Calculated properties

DFT-r2SCAN predicts that Mn2FeZn (space group P4/mmm, tetragonal) has a magnetic moment of 2.48 μB/atom.
DFT-r2SCAN gives ordered Sr0.5Ca0.5S (space group I4_1/amd, tetragonal) a density of 3.13 g/cm³, an energy above competing phases of 21 meV/atom and a cohesive energy of 4.89 eV/atom.
DFT-r2SCAN gives Sc3Cu5 (space group P21) (no spin) a density of 6.03 g/cm³, a cohesive energy of 4.16 eV/atom and a states at Fermi level of 0.612 per eV per atom.
r2SCAN+rVV10 gives Au2S (space group Pn-3m, cubic) a magnetic moment of 0.00 μB/atom.
DFT-r2SCAN predicts that SrLaCuN2 (space group Cmmm, orthorhombic) has a density of 5.94 g/cm³, an energy above competing phases of 9 meV/atom, a cohesive energy of 4.77 eV/atom and a states at Fermi level of 0.11 per eV per atom.
DFT-r2SCAN gives LiFe3Ni3SiP3 (space group Amm2) a bulk modulus of 142 GPa.
DFT-r2SCAN predicts that a CdCr2S3(010) slab (space group Cc, monoclinic) has a work function of 4.71 eV.
DFT-r2SCAN gives NbN2 (space group Immm, orthorhombic) a formation energy of -0.68 eV/atom.
DFT-r2SCAN gives Mo2SiO5 (space group P-62m, hexagonal) a formation energy of -2.21 eV/atom.
r2SCAN+rVV10 predicts that TaO2(NO3) (space group P-42_1m, tetragonal) has a volume of 14.2 Å³/atom.
r2SCAN+U predicts that CuCoO2 (space group I2_13, cubic) has a bulk modulus of 73 GPa.
DFT-r2SCAN gives Sc4AsTe3 (space group Cmmm, orthorhombic) a density of 5.44 g/cm³, an energy above competing phases of 49 meV/atom, a cohesive energy of 4.62 eV/atom and a states at Fermi level of 0.54 per eV per atom.
DFT-r2SCAN predicts that NbO2 (space group Pbca, orthorhombic) has a volume of 10.9 Å³/atom. In experiments on NbO2 (I41/a), the volume is 11.71 Å³/atom (diffraction).
DFT-PBEsol gives Lu2Fe3Ru (space group P63/mmc) a bulk modulus of 150 GPa.
the learned potential PET-MAD, at its own relaxed structure and not DFT's gives Zn2TiO4 (space group R-3, rhombohedral) a volume in a learned potential, at its own relaxed structure of 13.74 Å³ per atom, a formation energy in a learned potential, at its own relaxed structures of -2.347 eV per atom and an energy above rivals in a learned potential, at its own relaxed structures of 46 meV per atom. Experimentally, Zn2TiO4 (P4322) has a volume of 10.81 Å³/atom (diffraction). Experimentally, Zn2TiO4 (spinel, Fd-3m) has a formation enthalpy of -1652.1 kJ/mol (298.15 K).
DFT-r2SCAN predicts that GdAsO3 (space group P6_3/mmc, hexagonal) has a formation energy of -2.21 eV/atom.
DFT-r2SCAN gives Y2TaO5 (space group P-1, triclinic) a volume of 14.2 Å³/atom.
r2SCAN+rVV10 gives Ti2AsF (space group Pc, monoclinic) a density of 5.18 g/cm³, an energy above competing phases of 101 meV/atom, a cohesive energy of 5.25 eV/atom and a states at Fermi level of 0.53 per eV per atom.
r2SCAN+rVV10 predicts that CuHgPCl (space group C2/m) has a formation energy of -0.35 eV/atom.
DFT-r2SCAN predicts that TiPt6Cu5 (space group Cmmm, orthorhombic) has a formation energy of -0.43 eV/atom.
DFT-HSE06 predicts that ordered Mg0.5Cd0.5GeAsP (space group C2, monoclinic) has a theoretical least direct gap of 1.68 eV.
r2SCAN+rVV10 gives In10SnS14 (space group Pm, monoclinic) a shear modulus of 23 GPa and a Young's modulus of 60 GPa.
DFT-r2SCAN gives Zn3WO6 (space group P1, triclinic) a formation energy of -1.88 eV/atom.
DFT-r2SCAN gives Th2CoNi9 (space group Immm, orthorhombic) a volume of 13.8 Å³/atom.